Simulation summary

Pt2CuGa [P4/mmm, No. 123], Au(Pt) center, 25% Au doping by r²SCAN => density of states within about 0.4 eV of the Fermi level 0.244 states/eV per atom
Mg3BN3 [P4/mmm], copper substitutional on boron, substitution level 1/8 by r²SCAN => lattice constant a 3.080 Å, lattice constant c 7.913 Å, mean distance from the doped site to its 2 nearest neighbours 1.789 Å, change in volume per atom 0.567 %
HfWAg [P4/nmm, No. 129] by r2SCAN+SOC => density of states within about 0.4 eV of the Fermi level 0.447 states/eV per atom
ordered Mg0.625Zn0.375O [I4/mmm, No. 139], Al(Mg) center (site 2 of 2), 1 out of 10 by r²SCAN => computed widest gap near the Fermi level 2.365 eV, computed gap between filled and empty levels 0.000 eV
YScN2 [P2/m, No. 10], O(N) center (site 2 of 4), 1 out of 12 by MACE-MPA-0 (machine-learned potential) => substitution energy -3.5 eV
Hf6NO [R-3, No. 148], V(N)^0 center, 32-atom supercell, referenced to the pure elements by r²SCAN (remark: doubtful) => formation energy 4.0 eV
Hf3ZrS5Te3 [Pm], neutral Hf vacancy (4-fold site), 24-atom cell by HSE06+D3(BJ) => computed widest gap near the Fermi level 0.410 eV, computed gap between filled and empty levels 0.410 eV, net spin moment of the cell 0.000 μB, largest spin moment on one atom 0.000 μB
zinc blende aluminum antimonide, Ta(Al) center, 1 out of 27 by r2SCAN+D3(BJ)-ATM => substitution energy 2.9 eV
InGeS3 [P-31m, No. 162] by r2SCAN+D3(BJ) => volume 22 Å³/atom
Zr2TiN [Immm, No. 71], (1 0 0) facet, 4.9 Å slab by HSE (remark: doubtful) => work function 2.8 eV
InBP2 [R3m, No. 160], (11-20) facet, 3.6 Å slab by r²SCAN => electron affinity 4.2 eV
Sn2Ge2AsO7 [Cm, No. 8], dopants on mutually distant sites by GGA-PBEsol (remark: doubtful: the moment doesn't fit the electron count, so bands are partly filled on this k-mesh) => net spin moment of the cell 1.898 μB, largest spin moment on one atom 0.428 μB
Li2TiTeO6 [R3], Mn substituting for Li (3-fold site), 1 in 8 by PBEsol0 (remark: doubtful: the moment doesn't fit the electron count, so bands are partly filled on this k-mesh) => computed widest gap near the Fermi level 2.378 eV, computed gap between filled and empty levels 0.000 eV, net spin moment of the cell 4.75 μB, largest spin moment on one atom 4.532 μB [observed: undoped Li2TiTeO6 (Pnn2): band gap 3.67 eV]
HfZrTiPtAu2Al3 [Pm] by r2SCAN-L => density of states within about 0.4 eV of the Fermi level 0.471 states/eV per atom
ZrIrP [P31m, No. 157], Fe(Ir) center, 1 out of 9 by GGA-PBEsol => substitution energy 0.0 eV
WMo2O8, V(O)^0 center (2-fold site) in a sheet, calculated in a cell of 33 atoms by AM05 (remark: doubtful) => work function 5.9 eV